formula & symmetry & system & lab value & theory & result \\
\hline
wurtzite MgS & - & - & - & DFT-PBE & elastic constant C33 79.83 GPa; elastic constant C44 18.70 GPa; Poisson's ratio (Hill average) 0.342; longitudinal speed of sound in a polycrystal 6.319 km/s; transverse speed of sound in a polycrystal 3.096 km/s; elastic Debye temperature 363.7 K \\
rutile TiO2 & P42/mnm, no. 136 & - & C33 480 GPa, C44 124.4 GPa (rutile, single crystal, 298 K, adiabatic), Poisson's ratio 0.28 (296 K, purity 99.6%, sample density 4.01 g/cm3), longitudinal speed of sound 9.15 km/s (rutile, polycrystal), transverse speed of sound 5.04 km/s (rutile), Debye temperature 760 K (rutile) & DFT-PBE & elastic constant C33 473.8 GPa; elastic constant C44 115.3 GPa; Poisson's ratio (Hill average) 0.277; longitudinal speed of sound in a polycrystal 9.243 km/s; transverse speed of sound in a polycrystal 5.132 km/s; elastic Debye temperature 773.2 K \\
δ-HfN & - & - & C44 150 GPa (rock salt), Poisson's ratio 0.28 (sound velocity), Debye temperature 291 K (NaCl type, 298 K, diffraction, X-ray Debye-Waller factors) & DFT (r2SCAN) & elastic constant C33 613.4 GPa; elastic constant C44 125.1 GPa; Poisson's ratio (Hill average) 0.253; longitudinal speed of sound in a polycrystal 6.057 km/s; transverse speed of sound in a polycrystal 3.483 km/s; elastic Debye temperature 508.9 K \\
α-quartz GeO2 & P3221 & - & C33 118.8 GPa (single crystal, Brillouin scattering), C44 38.6 GPa (single crystal, Brillouin scattering), longitudinal speed of sound 4.1 km/s (α-quartz, polycrystal), transverse speed of sound 2.55 km/s (α-quartz, polycrystal); GeO2 (amorphous): Poisson's ratio 0.192, Debye temperature 309 K (low-temperature limit) & DFT-PBE & elastic constant C33 100.3 GPa; elastic constant C44 32.21 GPa; Poisson's ratio (Hill average) 0.243; longitudinal speed of sound in a polycrystal 4.258 km/s; transverse speed of sound in a polycrystal 2.482 km/s; elastic Debye temperature 338.7 K \\
Mg3CdSnSiO8 & R3m, no. 160 & - & - & DFT-PBEsol & elastic constant C33 243.4 GPa; elastic constant C44 60.70 GPa; Poisson's ratio (Hill average) 0.320; longitudinal speed of sound in a polycrystal 6.936 km/s; transverse speed of sound in a polycrystal 3.569 km/s; elastic Debye temperature 533.8 K \\
BP & P-6m2 & - & BP (F-43m): Poisson's ratio 0.19 & r2SCAN+rVV10 & elastic constant C33 25.57 GPa; elastic constant C44 5.43 GPa; Poisson's ratio (Hill average) 0.229 \\
Na2ClBr & R-3m & - & - & DFT-PBEsol & elastic constant C33 37.15 GPa; elastic constant C44 17.22 GPa; Poisson's ratio (Hill average) 0.263; longitudinal speed of sound in a polycrystal 3.888 km/s; transverse speed of sound in a polycrystal 2.206 km/s; elastic Debye temperature 252.6 K \\
ordered Sc0.5Al0.5N & P4/mmm, no. 123 & - & - & DFT-PBE & elastic constant C33 372.7 GPa; elastic constant C44 198.9 GPa; Poisson's ratio (Hill average) 0.188; longitudinal speed of sound in a polycrystal 10.36 km/s; transverse speed of sound in a polycrystal 6.420 km/s; elastic Debye temperature 973.2 K \\
BaPbF4 & R-3m, no. 166 & - & - & DFT-PBE & elastic constant C33 89.50 GPa; elastic constant C44 23.61 GPa; Poisson's ratio (Hill average) 0.334; longitudinal speed of sound in a polycrystal 3.854 km/s; transverse speed of sound in a polycrystal 1.924 km/s; elastic Debye temperature 240.1 K \\
InGaP2 & R3m & on the lattice of InGaAs2 & - & DFT (r2SCAN) & elastic constant C33 112.2 GPa; elastic constant C44 35.04 GPa; Poisson's ratio (Hill average) 0.163; longitudinal speed of sound in a polycrystal 4.861 km/s; transverse speed of sound in a polycrystal 3.085 km/s; elastic Debye temperature 342.6 K \\
2H-GaP & - & - & GaP (F-43m): Poisson's ratio 0.31 (single crystal), Knoop hardness 8.24 GPa, longitudinal speed of sound 6.32 km/s (298 K), transverse speed of sound 3.75 km/s & DFT-PBE & elastic constant C33 174.1 GPa; elastic constant C44 41.55 GPa; Poisson's ratio (Hill average) 0.227; Vickers hardness (empirical estimate) 7.632 GPa; longitudinal speed of sound in a polycrystal 5.977 km/s; transverse speed of sound in a polycrystal 3.551 km/s \\
InAl2As2P & P3m1, no. 156 & - & - & DFT (r2SCAN) & elastic constant C33 145.3 GPa; elastic constant C44 35.57 GPa; Poisson's ratio (Hill average) 0.266; Vickers hardness (empirical estimate) 6.129 GPa; longitudinal speed of sound in a polycrystal 5.596 km/s; transverse speed of sound in a polycrystal 3.160 km/s \\
ordered Si0.5Ge0.5 & P3m1, no. 156 & - & - & DFT-PBEsol & elastic constant C33 187.1 GPa; elastic constant C44 42.88 GPa \\